formula  space group  system  expt.  theory  remark  top optical phonon [cm-1]
RuPdAs  F-43m  -  -  optB86b-vdW  without LO-TO splitting  240
SrRu2O6  P-31m  -  highest zone-centre phonon 632.5 cm⁻¹ (layered hexagonal, Ru honeycomb, powder, 300 K, polarized Raman)  vdW-DF3-opt2  without LO-TO splitting  648
ordered OsSi0.75Ge0.25  R3  lattice fixed to that of V4Si3Ge  -  DFT-HSE06  without LO-TO splitting  496
BaZnO2  P3121  [0001] axis strained uniaxially by -2.4%  -  DFT-PBEsol  without LO-TO splitting  618
Hf2NbSe2Te4  P3m1  -  -  r2SCAN+D3(BJ)  without LO-TO splitting  251
Mn2GeSe4  Cmmm  -  -  MACE-MPA-0 (machine-learned potential)  not the ground state; without LO-TO splitting  219
CuPd2Sn  Fm-3m  -  -  DFT-r2SCAN  without LO-TO splitting  177
ordered Cu2HgSi0.5Ge0.5S4  Pm  uniaxial ε_[100] = +1%, ε_⊥ = 0  -  CHGNet 0.3.0 (machine-learned potential)  without LO-TO splitting  347
HfCuGaAl  Pmmm  -  -  DFT-r2SCAN  without LO-TO splitting  331
Pb2CaSbBr2Cl  P4/mmm  -  -  DFT-r2SCAN  without LO-TO splitting  196
ordered Na2AuP0.5Sb0.5  Amm2  -  -  PET-OMat-S (machine-learned potential)  without LO-TO splitting  308
Li2TiF6  P-31m  sheared by +2.25% between the [0001] and [1-100] axes  -  DFT-PBEsol  without LO-TO splitting  592
ordered Hf0.5Ti0.5O2  I41md  -  -  DFT-r2SCAN  without LO-TO splitting  813
InGa2As3  I-4m2  -  -  DFT-r2SCAN  without LO-TO splitting  256
Sr2ZnO2Br2  C2/m  +1% equibiaxial strain in (100)  -  DFT-r2SCAN  without LO-TO splitting  699
Ti3Pt4  I4/mmm  -  -  MACE-MPA-0 (machine-learned potential)  without LO-TO splitting  256
Hf2V3Pt  R-3m  +1.5% uniaxial strain along [0001]  -  DFT-PBEsol  without LO-TO splitting  326
CaAgMgSi2  I-4m2  lattice fixed to that of CaAgZnSi2  -  DFT-r2SCAN  without LO-TO splitting  524
TiNi2  Cmcm  -1% uniaxial strain along [010]  -  MEAM (force field)  doubtful: it relaxed to a cell whose proportions differ from the given one's by over 8%; without LO-TO splitting  301
Mg2GeO4  Fd-3m  +2% equibiaxial strain in (001)  unstrained Mg2GeO4 (Fd-3m): highest zone-centre phonon 777 cm⁻¹ (powder, Raman)  DFT-PBEsol  without LO-TO splitting  724
ordered Sr0.75Ca0.25Br2  I4/mmm  -  -  DFT-HSE06  without LO-TO splitting  151
BaMgIn3  I-4m2  -1% biaxial strain in the (001) plane  -  DFT-HSE06  without LO-TO splitting  196
BeCd3Se2Te2  Pmm2  -  -  DFT-r2SCAN  without LO-TO splitting  436
NaTlBa2Br6  R3  -  -  PET-OMat-S (machine-learned potential)  without LO-TO splitting  124
Ca2RhPt3  R-3m  -  -  PET-OMat-S (machine-learned potential)  without LO-TO splitting  230
ordered Mg0.4Zn0.6Se0.6Te0.4  R3m  -  -  DFT-PBEsol  without LO-TO splitting  315
ordered Ga0.6Al0.4P0.8Sb0.2  R3m  -  -  MACE-MPA-0 (machine-learned potential)  without LO-TO splitting  428
ordered Mg0.5Cd0.25Hg0.25Te  I-4  -  -  HISS+SOC  without LO-TO splitting  259
ZnIn2SiN4  I-42m  lattice fixed to that of ZnIn2GeN4  -  DFT-HSE06  without LO-TO splitting  752
Zr2Si  I4/mcm  +1.6% biaxial strain in the (001) plane  -  DFT-r2SCAN  without LO-TO splitting  323
ZrTiSnS6  P3m1  [11-20] axis strained uniaxially by -1%  -  HSE06+D3(BJ)  without LO-TO splitting  396
TiTe3  P21/m  at p = 4 GPa  -  HSE06+D3(BJ)  without LO-TO splitting  301